Computed values

When a neutral Sn vacancy (V(Sn)) (site 2 of 4) in monoclinic ordered Sn0.5Ge0.5Se (Cm) (48-atom simulation cell) is calculated with r2SCAN+rVV10, the theoretical energy gap between occupied and unoccupied states is 0.000 eV. We ran PBEsol on Pb4SnSe2Te3 (C2/m) (remark: doubtful: it relaxed to a cell whose proportions differ from the given one's by over 8%) and found that its lowest optical phonon frequency at Γ (imaginary shown as negative) is 25.25 cm-1. When Sc-site Sn (Sn(Sc)) in monoclinic ScIn3S6 (P2_1/m) (1/4 substitution) is calculated with PBEsol, the ΔE_sub is 4.10 eV. When the (10-11) face of rhombohedral Y4Ir2Pd (R-3m) (8.2 Å thick) is calculated with PBEsol, the theoretical E_gap is 0.00 eV. When Si-site Sn (Sn(Si)) in rhombohedral Li4Pt3Si (R32) (1/4 substitution) is calculated with r2SCAN, the unit-cell edge length a is 7.001 Å, the c-axis lattice parameter is 16.45 Å, the average distance from the dopant site to its 10 nearest neighbors is 2.707 Å and the change in cell volume per atom is 3.127 %. When O-site Cl (Cl(O)) (site 3 of 3) in monoclinic Y2V2O7 (C2/m) (1/21 substitution) is calculated with r2SCAN+D3(BJ)-ATM (remark: doubtful: the cells may differ in a second way, such as a distortion that only some of them made, so their differences needn't come from the stated change), the ΔE_sub is 2.29 eV. We ran LDA on Al7P4As3 (Cm) and found that its theoretical maximum gap around the Fermi energy is 1.410 eV and its theoretical energy gap between occupied and unoccupied states is 1.410 eV. We ran PET-OMat-S (machine-learned potential) on monoclinic PdNi3 (C2/m) and found that its lowest optical phonon frequency at Γ (imaginary shown as negative) is 132.1 cm-1. When tetragonal Mg3Ru (I4/mmm) is calculated with r2SCAN, the formation energy from the elements is 0.04 eV per atom. When tetragonal GaSn2Bi (I-42d) is calculated with PBEsol, the formation energy from the elements is 0.07 eV per atom. We ran r2SCAN on Zr-site Nb (Nb(Zr)) in cubic ScZrF6 (Fm-3m) (1/4 substitution) and found that its DOS within ~0.4 eV of E_F is 0.630 states/eV per atom. When Pd-site Cu (Cu(Pd)) in hexagonal Zr2PtPdAl2 (P-6m2) (1/6 substitution) is calculated with HSE06 (remark: doubtful: the cells may differ in a second way, such as a distortion that only some of them made, so their differences needn't come from the stated change), the DOS within ~0.4 eV of E_F is 0.573 states/eV per atom. When TlCrF6 (R-3) is calculated with LDA, the maximum local spin moment is 2.657 Bohr magnetons. We ran HSE06 on the (110) face of cubic MnRuIrGe (F-43m) (6.3 Å thick) and found that its net magnetic moment μ is 1.03 Bohr magnetons per atom. We ran HSE06 on the (10-10) face of hexagonal Y6RuSb2 (P-62m) (21.1 Å thick) and found that its DOS within ~0.2 eV of E_F is 0.668 states/eV per atom. Measurements on SiSe2 (Ibam) find a formation enthalpy of -180 kJ/mol (298 K, thermochemical tables). We ran LDA on monoclinic SiSe2 (P2_1/c) (remark: doubtful: it includes the strain energy of another functional's geometry) and found that its formation energy from the elements is -0.36 eV per atom. When monoclinic ordered GeSe0.25Te0.75 (Pm) is calculated with evGW@r2SCAN (remark: doubtful), the E_onset (α = 10 μm⁻¹) is 0.603 eV, the power reflection coefficient at 589 nm is 69.70 %, the refractive index at a wavelength of 589 nm is 3.748, the extinction coefficient κ (λ = 589 nm) is 5.191, the refractive index at a wavelength of 193 nm is 1.017 and the extinction coefficient κ (λ = 193 nm) is 2.094. When Sb substituting for Ge in IrGe2 (Fm-3m) (1 in 16) is calculated with PET-MAD-S 1.6 (machine-learned potential), the ΔE_sub is 0.31 eV. We ran r2SCAN+SOC on Hg substituting for In in ZnIn2 (Fm-3m) (1 in 16) (remark: doubtful: it includes the strain energy of another functional's geometry) and found that its ΔE_sub is 0.04 eV. When a (001) film of ScPdGa (about 8 Å thick, with Si for the outermost Ga) is calculated with PBEsol, the work function φ is 4.47 eV. When the (110) face of cubic CoNiCuAl (F-43m) (7.9 Å thick) is calculated with EAM (force field), the surface energy per unit area is 1.41 J/m2. We ran PBEsol on the (10-10) face of rhombohedral AuBi2Sb (R-3m) (7.4 Å thick) and found that its surface energy per unit area is 0.48 J/m2. We ran BLYP on tetragonal KMnCl3 (P4/mbm) (remark: not the ground state) and found that its net magnetic moment μ is 1.00 Bohr magnetons per atom. We ran PBEsol on the (110) face of tetragonal Ir3Pt (P4/mmm) (7.7 Å thick) and found that its surface energy per unit area is 3.03 J/m2.